Simulation summary

## Ta4AlC3 [#194], biaxial ε∥ = -2.4%, (0001) plane
r²SCAN results
DOS within ~0.4 eV of EF: 0.303 states/eV per atom
average in-plane stress (tensile positive): -13.13 GPa

## PdCoNi6 [#166]
r²SCAN results
DOS within ~0.2 eV of EF: 0.970 states/eV per atom
spin polarization near the Fermi level: -71.35 %
maximum local spin moment: 2.087 Bohr magnetons

## TiVC2 [#166]
WC results
remark: doubtful: it includes the strain energy of another functional's geometry
enthalpy of formation: -0.77 eV/atom

## La2YAl3O9 [P-3m1], +0.8% uniaxial strain along [11-20]
GGA-PBE results
calculated min. direct gap: 3.430 eV

## W3S4Se2, two-dimensional crystal, strained +1.5% along both in-plane axes
GGA-PBEsol results
remark: doubtful
E_vac − E_VBM: 5.32 eV

## Mg2ZrTiO6 [#123]
GGA-PBE results
D_calc: 3.747 g/cm³
average nearest-neighbor distance ⟨dNN⟩: 2.120 Å
unit-cell edge length a: 5.604 Å
c: 4.004 Å
⟨dNN⟩ (Mg site, 12-fold coordination): 2.812 Å

## bcc La
PW91 results
remark: doubtful: it includes the strain energy of another functional's geometry
energy relative to hcp: 101.9 meV/atom

## TiNbS3Se [#156]
PBE+D3(BJ) results
atomic volume: 19.1 Å³ per atom

## LiAg2Al [#123], biaxial ε∥ = +1%, (001) plane
BLYP results
DOS within ~0.2 eV of EF: 0.284 states/eV per atom
avg. Fermi velocity vF: 11.27 10⁵ m/s
elastic strain energy: 0.587 meV/atom
average in-plane stress (tensile positive): 0.889 GPa

## HfSSe [#10]
PET-OMat-S+D3(BJ) (machine-learned potential) results
softest optical mode frequency at q = 0 (negative if unstable): 60.78 1/cm

## Li2Ag [P6/mmm]
r²SCAN results
DOS within ~0.2 eV of EF: 0.318 states/eV per atom
avg. Fermi velocity vF: 8.659 10⁵ m/s

## TiIn3O6 [#146], +3.6% uniaxial deformation along [11-20]
DFT-LDA results
DOS within ~0.2 eV of EF: 0.359 states/eV per atom
maximum local spin moment: 0.000 Bohr magnetons

## CoSe [#194], under an applied pressure of 4 GPa
vdW-DF-C09 results
DOS within ~0.2 eV of EF: 0.993 states/eV per atom
avg. Fermi velocity vF: 3.095 10⁵ m/s

## nickeline (NiAs) [#194], +1.5% uniaxial deformation along [11-20]
GGA-PBE results
DOS within ~0.2 eV of EF: 0.610 states/eV per atom
elastic strain energy: 1.150 meV/atom
uniaxial stress (tension positive): 1.605 GPa

## CsCl-type RhAl
vdW-DF-C09 results
remark: doubtful
DOS within ~0.2 eV of EF: 0.271 states/eV per atom
avg. Fermi velocity vF: 4.973 10⁵ m/s

## PtNi3Si4 [#6], -1.5% uniaxial deformation along [010]
r²SCAN results
calculated VBM–CBM gap: 0.00 eV

## W2Nb [I4/mmm], on the lattice of W2Mo
rSCAN results
DOS within ~0.2 eV of EF: 0.359 states/eV per atom
avg. Fermi velocity vF: 9.002 10⁵ m/s

## Ge3Si3N8 [#6], -0.5% uniaxial deformation along [001]
MACE-MPA-0 (machine-learned potential) results
atomic volume: 11.6 Å³ per atom

## 2H-ZnS
GGA-PBE results
calculated min. direct gap: 2.072 eV
measured: band gap 3.91 eV (2H, 2 K, gap at Gamma)

## MnGa2S4 [#82], AFM stacking of FM (110) layers
GGA-PBEsol results
atomic volume: 21.2 Å³ per atom
measured: MnGa2S4 (C2/c): volume 20.77 Å³/atom (diffraction)

## zinc-blende CuO
rSCAN results
DOS within ~0.2 eV of EF: 1.134 states/eV per atom
avg. Fermi velocity vF: 2.866 10⁵ m/s

## PbGe7 [#25], under +4.5% shear between [100] and [010]
GFN1-xTB (tight binding) results
DOS within ~0.2 eV of EF: 0.057 states/eV per atom
elastic strain energy: 3.623 meV/atom
shear stress: 0.966 GPa

## alpha-Ti [#194], biaxial ε∥ = +1.6%, (0001) plane
GGA-PBEsol results
atomic volume: 16.9 Å³ per atom
measured: unstrained Ti (P63/mmc): volume 17.66 Å³/atom (diffraction)

## Nb3Sn [#221]
GGA-PBE results
atomic volume: 18.8 Å³ per atom
measured: Nb3Sn (Pm-3n): volume 18.49 Å³/atom (diffraction)

## CaRuO3 [#74]
GGA-PBEsol results
D_calc: 5.597 g/cm³
average nearest-neighbor distance ⟨dNN⟩: 2.032 Å
unit-cell edge length a: 5.411 Å
b-axis length: 7.601 Å
c: 5.457 Å
⟨dNN⟩ (Ca site, 5-fold coordination): 2.342 Å

## CaB6 [#221]
r²SCAN results
atomic volume: 10.1 Å³ per atom
measured: volume 10.21 Å³/atom (diffraction)

## BaMg4Si3 [#123]
GGA-PBE results
DOS within ~0.2 eV of EF: 0.168 states/eV per atom

## SnSiC2 [#156]
GGA-PBEsol results
enthalpy of formation: 0.41 eV/atom

## hcp Al
PET-OMat-S (machine-learned potential) results
softest optical mode frequency at q = 0 (negative if unstable): 123.2 1/cm

## Sn2CGe [#115]
GGA-PBE results
softest optical mode frequency at q = 0 (negative if unstable): 70.17 1/cm

## tetragonal BaO2 [#139], biaxial ε∥ = +0.8%, (100) plane
MACE-MPA-0 (machine-learned potential) results
elastic strain energy: 1.011 meV/atom
average in-plane stress (tensile positive): 1.149 GPa

## Na4PtPdC4 [#164]
WC results
remark: doubtful
direction-averaged hole mass mh (harmonic mean): 0.638 m0